First-principles data

| crystal | symmetry | functional | remark | E_form [eV atom⁻¹] | experiment |
|---|---|---|---|---|---|
| VAgCs2S4 | Fddd, No. 70 | PBE+D3 | - | -0.99 | - |
| indium fluoride | R-3c, No. 167 | HSE06 | - | -2.66 | formation enthalpy = -1189.9 kJ/mol, or -3.0831 eV/atom (298 K) |
| Cs2W3O12Te | P63, No. 173 | revPBE+D3 | - | -1.93 | - |
| AuYGe | P63mc, No. 186 | r²SCAN, corrected for spin-orbit coupling | - | -0.94 | - |
| tetragonal potassium bifluoride | - | BEEF-vdW | - | -2.34 | formation enthalpy = -221.72 kcal/mol (α, 298 K) |
| europium oxysulfate | C2/c, No. 15 | vdW-DF3-opt2 | - | -2.55 | - |
| TaAlCa2O6 | P21/c, No. 14 | PBE0 | - | -3.20 | - |
| A15 PbNb3 | - | HSE06 | - | -0.01 | formation enthalpy = -41.6 kJ/mol (high-temperature direct synthesis calorimetry) |
| NaCl-type dysprosium arsenide | - | PBEsol | - | -1.57 | formation enthalpy = -78.1 kcal/mol (NaCl structure) |
| In2SrAs2 | P63/mmc, No. 194 | BLYP | - | -0.67 | - |
| InMnCu2 | Fm-3m, No. 225 | PBEsol | - | 0.12 | - |
| anglesite (PbSO4) | Pnma | BLYP | - | -1.36 | formation enthalpy = -919.94 kJ/mol (anglesite, 298 K) |
| Cs4GeP4Se12 | Pca21, No. 29 | AM05 | it relaxed far from the starting structure | -0.58 | - |
| zinc-blende InP | F-43m | revPBE | - | -0.24 | formation enthalpy = -88.7 kJ/mol (298 K) |
| β-pyrochlore Os2CsO6 | - | PBE | - | -1.24 | - |
| NiYSi3 | Cmmm, No. 65 | PBE+D3 | - | -0.77 | - |
| Heusler SnTiRu2 | Fm-3m, No. 225 | MS2 | - | -0.78 | - |
| ruthenium sesquisilicide | Pbcn, No. 60 | OFR2 | - | -0.58 | - |
| ulexite (NaCaB5O6(OH)6·5H2O) | - | LAK | - | -1.74 | - |
| LuNiC2 | Amm2 | BLYP | - | -0.29 | - |
| spinel cadmium chromite | Fd-3m, No. 227 | vdW-DF-cx | - | -1.81 | - |
| Ga3Ce3Ge2O10S3 | P-62c, No. 190 | BEEF-vdW | - | -2.13 | - |
| CuCdSe2O6 | P21/c, No. 14 | r²SCAN0 | - | -1.00 | - |
| beta-beryllium iodide | - | r²SCAN+D4 | - | -0.67 | BeI2 (phase not stated): formation enthalpy = -192.5 kJ/mol (298.15 K) |